DFT results

* Zn$_2$WMo$_2$O$_8$ (space group Cmc2$_1$): HSE average volume per atom 11.0 Å^3/atom
* Sr3W2O3N4 (space group Fmm2): rev-vdW-DF2 average volume per atom 13.9 Å^3/atom
* Zr3NbNi2N (space group Fd-3m): r²SCAN average volume per atom 15.5 Å^3/atom
* LuCuO$_2$ (space group R$\bar{3}$m): r²SCAN average volume per atom 14.5 Å^3/atom
* KGaSe$_2$ (space group I$\bar{4}$m2): HSE06+D3 average volume per atom 24.9 Å^3/atom
* Nb$_5$SiSb$_2$ (space group Cmcm): r²SCAN+rVV10 average volume per atom 18.4 Å^3/atom
* C$_6$Cl$_6$ (perchlorobenzene) (space group P2$_1$/c): HSE06+D3 average volume per atom 18.6 Å^3/atom
* ordered Ge$_{0.5}$Si$_{0.5}$OsS$_2$ (space group P1): r²SCAN average volume per atom 17.4 Å^3/atom
* Cs6Lu8O12(O2)3 (space group P-1): r²SCAN average volume per atom 18.4 Å^3/atom
* ZrNb$_2$ (space group P$\bar{3}$m1): r²SCAN+D4 average volume per atom 19.4 Å^3/atom
* TmYO$_2$Cl$_2$ (space group P3m1): r²SCAN+D4 average volume per atom 18.9 Å^3/atom
* Ti3MoC4 (space group Pm-3m): r²SCAN average volume per atom 10.1 Å^3/atom
* wurtzite lithium bromide (space group P6$_3$mc): r²SCAN average volume per atom 25.0 Å^3/atom; vs experiment: LiBr (Fm-3m): volume 20.81 Å³/atom (diffraction)
* Ga3N2O2F11 (space group P-1): r²SCAN+rVV10 average volume per atom 12.3 Å^3/atom
* RbInSe$_2$ (rubidium indium selenide) (space group I4/mcm): r²SCAN+rVV10 average volume per atom 29.8 Å^3/atom; vs experiment: RbInSe2 (C2/c): volume 32.77 Å³/atom (diffraction)
* ScW2N4 (space group Pmma), no spin: r²SCAN average volume per atom 11.2 Å^3/atom
* Co2Pt (space group Pnma): r²SCAN average volume per atom 12.5 Å^3/atom
* GaGeSi$_3$As (space group P2$_1$2$_1$2$_1$): r²SCANh average volume per atom 21.9 Å^3/atom
* Y$_9$HgTaW$_5$O$_{32}$ (space group P2): GGA-PBEsol average volume per atom 12.4 Å^3/atom
* zinc-blende GeSi (space group F-43m): r²SCAN+rVV10 average volume per atom 21.2 Å^3/atom
* ordered Ga$_{0.75}$Al$_{0.25}$Te$_{0.25}$Se$_{0.75}$ (space group P3m1): r²SCAN+D4 average volume per atom 26.2 Å^3/atom
* PbV$_2$O$_7$ (space group Pa$\bar{3}$): r²SCAN average volume per atom 18.0 Å^3/atom
* BaThInP$_3$ (space group Cmcm): r²SCAN average volume per atom 28.3 Å^3/atom
* Cs$_2$TeO$_3$ (caesium tellurite) (space group P$\bar{3}$): r²SCAN average volume per atom 26.6 Å^3/atom
* SnGeTeSe (space group R3m): r²SCAN+rVV10 average volume per atom 27.5 Å^3/atom
* HgSn3SbAs (space group P21/m): r²SCAN+rVV10 average volume per atom 26.4 Å^3/atom
* Mg3MoO6 (space group R-3): r²SCAN average volume per atom 10.8 Å^3/atom
* orthorhombic antimony(III) selenide (space group Pnma): r²SCAN+rVV10 average volume per atom 27.8 Å^3/atom; vs experiment: volume 27.09 Å³/atom (diffraction)
* KCoMn2O6 (space group C2/m): r²SCAN+U average volume per atom 13.4 Å^3/atom
* TiWO$_5$ (space group P2$_1$/c): r²SCAN+U average volume per atom 11.2 Å^3/atom
* CoAlSi (space group Aea2): r²SCAN average volume per atom 13.1 Å^3/atom
* Ti$_4$RhN$_2$ (space group I4/mmm): GGA-PBEsol average volume per atom 11.9 Å^3/atom